{"formula": "CrVCN", "sg": "R3m", "xc": "DFT-PBE", "density [g/cm³]": 6.044, "mean distance to the nearest neighbour [Å]": 2.034, "lattice constant a [Å]": 2.946, "lattice constant c [Å]": 14.14, "mean distance from the V site to its 6 nearest neighbours [Å]": 2.073}
{"formula": "Au2GeS3", "sg": "Cc", "xc": "DFT-PBEsol", "density [g/cm³]": 7.255, "lattice constant a [Å]": 6.702, "lattice constant b [Å]": 11.95, "lattice constant c [Å]": 6.673, "β of the conventional cell [°]": 105.5}
{"formula": "TaVO5", "sg": "Cmcm", "xc": "DFT-PBE", "density [g/cm³]": 4.509, "mean distance to the nearest neighbour [Å]": 1.827, "lattice constant a [Å]": 7.080, "lattice constant b [Å]": 9.067, "lattice constant c [Å]": 7.156, "mean distance from the V site to its 5 nearest neighbours [Å]": 1.795}
{"formula": "B1 scandium(III) nitride", "experimental value": "density 4.2 g/cm³, a = 4.496 Å (face-centred cubic)", "xc": "DFT-PBE", "density [g/cm³]": 4.246, "mean distance to the nearest neighbour [Å]": 2.259, "lattice constant a [Å]": 4.518, "mean distance from the Sc site to its 6 nearest neighbours [Å]": 2.259}
{"formula": "cobaltous chloride", "sg": "P-3m1", "experimental value": "CoCl2 (hexagonal, R-3m): density 3.36 g/cm³ (298 K)", "xc": "rVV10", "density [g/cm³]": 3.474, "mean distance to the nearest neighbour [Å]": 2.455, "lattice constant a [Å]": 3.563, "lattice constant c [Å]": 5.643, "mean distance from the Co site to its 6 nearest neighbours [Å]": 2.455}
{"formula": "YPtMg", "sg": "P-62m", "experimental value": "a = 7.306, c = 4.076 Å (Guinier powder X-ray diffraction)", "xc": "DFT (r2SCAN)", "density [g/cm³]": 8.046, "mean distance to the nearest neighbour [Å]": 2.839, "lattice constant a [Å]": 7.330, "lattice constant c [Å]": 4.102, "mean distance from the Mg site to its 4 nearest neighbours [Å]": 2.775}
{"formula": "ScCoTe", "sg": "P42/mmc", "xc": "DFT-PBEsol", "density [g/cm³]": 6.799, "mean distance to the nearest neighbour [Å]": 2.645}
{"formula": "zinc-blende gallium monoarsenide", "case": "+2.4% biaxial strain in the (110) plane", "experimental value": "unstrained GaAs (F-43m): density 5.32 g/cm³ (semi-insulating)", "xc": "DFT-PBE", "density [g/cm³]": 4.877, "mean distance to the nearest neighbour [Å]": 2.505, "shortest distance from As to its first shell of neighbours [Å]": 2.505, "longest distance from As to its first shell of neighbours [Å]": 2.535, "strain normal to the (110) plane [%]": -1.049}
{"formula": "Pd4SiGe", "sg": "P-6m2", "xc": "DFT-PBEsol", "density [g/cm³]": 10.21, "mean distance to the nearest neighbour [Å]": 2.538, "lattice constant a [Å]": 4.213, "lattice constant c [Å]": 5.573, "mean distance from the Pd site to its first shell of neighbours [Å]": 2.756}
{"formula": "GaInN2", "sg": "Pmc21", "case": "Pm order with 67% unlike pairs", "xc": "DFT (LDA)", "density [g/cm³]": 6.803, "mean distance to the nearest neighbour [Å]": 1.982}
{"formula": "rock-salt baria", "experimental value": "density 5.992 g/cm³ (rock salt, 298 K, X-ray density), a = 5.52 Å (powder, X-ray diffraction)", "xc": "DFT (LDA)", "density [g/cm³]": 6.182, "mean distance to the nearest neighbour [Å]": 2.741, "lattice constant a [Å]": 5.482, "mean distance from the O site to its 6 nearest neighbours [Å]": 2.741}
{"formula": "Cd2ZnTe3", "sg": "P3m1", "xc": "DFT-PBE", "density [g/cm³]": 5.484, "mean distance to the nearest neighbour [Å]": 2.770, "lattice constant a [Å]": 4.572, "lattice constant c [Å]": 11.26, "mean distance from the Te site to its 4 nearest neighbours [Å]": 2.806}
{"formula": "Zn4Se3S", "sg": "Pm-3m", "xc": "DFT-PBE", "density [g/cm³]": 5.893, "mean distance to the nearest neighbour [Å]": 2.654, "lattice constant a [Å]": 5.307, "mean distance from the Zn site to its 6 nearest neighbours [Å]": 2.654}
{"formula": "ReSSe", "sg": "P-6m2", "xc": "PBE+D3(BJ)", "density [g/cm³]": 9.263, "mean distance to the nearest neighbour [Å]": 2.465, "lattice constant a [Å]": 3.158, "lattice constant c [Å]": 12.34, "mean distance from the Re site to its 6 nearest neighbours [Å]": 2.465}
{"formula": "BiVS4", "sg": "P2/m", "xc": "PBE+D3(BJ)", "density [g/cm³]": 5.310, "mean distance to the nearest neighbour [Å]": 2.422, "lattice constant a [Å]": 5.260, "lattice constant b [Å]": 3.512, "lattice constant c [Å]": 6.582, "β of the conventional cell [°]": 93.45}
{"formula": "Pb3Nb2O8", "sg": "C2", "xc": "DFT-PBEsol", "density [g/cm³]": 7.604, "mean distance to the nearest neighbour [Å]": 1.984, "lattice constant a [Å]": 9.870, "lattice constant b [Å]": 6.318, "lattice constant c [Å]": 7.596, "β of the conventional cell [°]": 120.4}
{"formula": "TiFe3", "sg": "P4/mmm", "xc": "DFT-PBE", "remark": "doubtful", "density [g/cm³]": 7.293, "mean distance to the nearest neighbour [Å]": 2.518, "lattice constant a [Å]": 4.029, "lattice constant c [Å]": 3.021, "mean distance from the Ti site to its 8 nearest neighbours [Å]": 2.518}
{"formula": "Sr2TiSnO6", "sg": "P4/mmm", "case": "P4/mmm order with 67% unlike pairs", "xc": "DFT-PBEsol", "density [g/cm³]": 5.781, "mean distance to the nearest neighbour [Å]": 2.127}
{"formula": "YAl4BN6", "sg": "P3m1", "xc": "DFT-PBEsol", "density [g/cm³]": 3.745, "mean distance to the nearest neighbour [Å]": 1.839, "lattice constant a [Å]": 3.120, "lattice constant c [Å]": 15.35, "mean distance from the Y site to its 4 nearest neighbours [Å]": 2.142}
{"formula": "SrCaTi2O6", "sg": "I4mm", "xc": "DFT (r2SCAN)", "density [g/cm³]": 4.483, "mean distance to the nearest neighbour [Å]": 2.039, "lattice constant a [Å]": 5.484, "lattice constant c [Å]": 7.869, "mean distance from the Ca site to its 12 nearest neighbours [Å]": 2.765}
{"formula": "Ta2NbC3", "sg": "P-6m2", "case": "-3% uniaxial strain along [0001]", "xc": "DFT (r2SCAN)", "density [g/cm³]": 10.53, "mean transverse strain [%]": 0.644}
{"formula": "MoSi2-type AlAu2", "xc": "DFT-PBEsol", "density [g/cm³]": 14.46, "mean distance to the nearest neighbour [Å]": 2.721, "lattice constant a [Å]": 3.323, "lattice constant c [Å]": 8.757, "mean distance from the Al site to its 10 nearest neighbours [Å]": 2.778}
{"formula": "In2Ga2P3Bi", "sg": "Cm", "xc": "DFT-PBEsol", "density [g/cm³]": 5.521, "mean distance to the nearest neighbour [Å]": 2.459, "lattice constant a [Å]": 13.86, "lattice constant b [Å]": 4.090, "lattice constant c [Å]": 7.231, "β of the conventional cell [°]": 99.98}
{"formula": "L12 Ni3Pt", "sg": "Pm-3m", "experimental value": "a = 3.67 Å (cP4)", "xc": "DFT-PBEsol", "density [g/cm³]": 13.22, "mean distance to the nearest neighbour [Å]": 2.545, "lattice constant a [Å]": 3.599, "mean distance from the Ni site to its 12 nearest neighbours [Å]": 2.545}